Q: What does HSE06 give for CdP2 (Pna21)?
A: The theoretical widest gap in the density of states around EF is 2.112 eV and the theoretical HOMO-LUMO gap is 2.112 eV.
In the lab, CdP2 (P43212) shows a band gap of 2.06 eV (single crystal, 300 K).

Task: estimate the HSE06 result for a (001)-oriented film of FeNi2 (thickness ≈ 9 Å, Co substituted for the outermost Fe).
Answer: electron work function 4.28 eV

Q: What does r2SCAN give for In on the Ge site (site 1 of 4) in Ge7Si (#115) (site fraction 1/28)?
A: The theoretical HOMO-LUMO gap is 0.000 eV.

Q: What does HSE06 give for YCu2Al3 (P6/mmm)?
A: The electronic DOS in a window of about ±0.4 eV centered on the Fermi energy is 0.220 states/eV per atom.